DFT results

MS-B86bl predicts that a neutral S vacancy (site 5 of 6) in a sheet of Sb3AsS6 (40-atom cell) has a computed widest gap near the Fermi level of 0.934 eV and a computed gap between filled and empty levels of 0.934 eV.

GW (G0W0@r2SCAN) gives Rb substituting for Cs (18-fold site) in Cs6Fe2O5 (space group Cm) (1 in 12) a computed widest gap near the Fermi level of 2.412 eV and a computed gap between filled and empty levels of 2.412 eV.

HISS gives Si(i)[0] in CuRhS4Si (space group Imma, #74) (56-atom cell) a computed widest gap near the Fermi level of 1.025 eV.

ωB97X gives C(O) (next to 1 Sn and 2 Ti) in O4Sn2Ti (space group P4_2/mbc, #135) (1 in 16) (remark: doubtful) a computed widest gap near the Fermi level of 4.758 eV. Experiment gives O4Sn2Ti (P42/mbc) an optical gap of 1.5 eV (roughly, the onset of the photovoltage, at an unstated temperature, by surface photovoltage spectroscopy, on a powder).